DFT results

Ni2EuGe4 (space group Fddd, No. 70) was studied in PBE+U, where its net spin moment equals 1.0 Bohr magnetons per atom.
Within r²SCAN, GeFe2O4 (space group Fd-3m, No. 227) (at 6 GPa) is found to have a net spin moment of 1.1 Bohr magnetons per atom.
VGaS2Se2 (space group Pm, No. 6) was studied in PBE+D3(BJ), where its net spin moment equals 0.0 Bohr magnetons per atom.
Within HSEsol, a sheet of NiSnO2Cl2 (+1.5% uniaxial strain along a shortest lattice vector, other dimensions held) is found to have a net spin moment of 0.3 Bohr magnetons per atom.
Within GGA-PBEsol, MnCuSb (space group I-4m2, No. 119) (+1% uniaxial strain along [001]) is found to have a net spin moment of 0.0 Bohr magnetons per atom.
Mn2BaSb2 (space group I4/mmm, No. 139) (-2.4% uniaxial strain along [110]) was studied in GGA-PBEsol (remark: not the ground state), where its net spin moment equals 1.4 Bohr magnetons per atom.
Within GGA-PBEsol, CrMoW3N5 (space group P3m1, No. 156) (-0.5% uniaxial strain along [0001]) (remark: doubtful) is found to have a net spin moment of 0.1 Bohr magnetons per atom.
Within r²SCAN, NiCo5Nb2Ti2 (space group P4/mmm, No. 123) is found to have a net spin moment of 0.6 Bohr magnetons per atom.
CoTiLa2O6 (space group Fm-3m, No. 225) (at 16 GPa) was studied in GGA-PBEsol, where its net spin moment equals 0.1 Bohr magnetons per atom.
Within GGA-PBE, NaFeAs (space group P4/nmm) (-1% biaxial strain in the (001) plane) is found to have a net spin moment of 0.0 Bohr magnetons per atom.
Within rSCAN, Co2RhRu (space group P3m1, No. 156) (+0.75% biaxial strain in the (0001) plane) is found to have a net spin moment of 0.9 Bohr magnetons per atom.
antiperovskite Fe3RhN (space group Pm-3m) was studied in HSEsol, where its net spin moment equals 2.0 Bohr magnetons per atom. Measurements on it find a saturation moment per atom of 1.66 μB (powder, saturation magnetisation).